## CuAu-I ordered Ga0.5In0.5As, -0.5% (001) biaxial strain
PET-OMat-S (machine-learned potential) results
remark: without LO-TO splitting
top optical phonon: 231 cm-1

## wurtzite magnesium telluride
PBE results
volume: 35.1 Å³/atom
observed: volume = 33.00 Å³/atom (diffraction)

## Nb3AsP2 [C2], +2.4% biaxial strain in the (100) plane
PBEsol results
volume: 16.6 Å³/atom

## CdHgBr4, sheet, +3.2% uniaxial strain in its plane, at right angles to a shortest lattice vector
PBE results
remark: doubtful
hole mass (harmonic mean over directions): 1.018 m_e

## strontium lead titanium oxide Sr2PbTiO6 [P4mm], uniaxially strained by -0.5% along [100]
PBEsol results
lattice constant c: 9.151 Å
density: 6.213 g/cm³
mean distance to the nearest neighbour: 2.093 Å
shortest distance from O to its first shell of neighbours: 1.746 Å
longest distance from O to its first shell of neighbours: 2.102 Å

## GaP (gallium phosphide) [R-3m]
PBE+D4 results
calculated band gap: 0.83 eV
observed: GaP (zincblende, F-43m): band gap = 2.25 eV (300 K)

## HgCd2S2Se [Imm2]
SevenNet-0+D3(BJ) (machine-learned potential) results
bulk modulus: 54 GPa

## AsCl5 (arsenic pentachloride) [P21/c]
PBE+D3(BJ) results
energy of formation: -0.55 eV/atom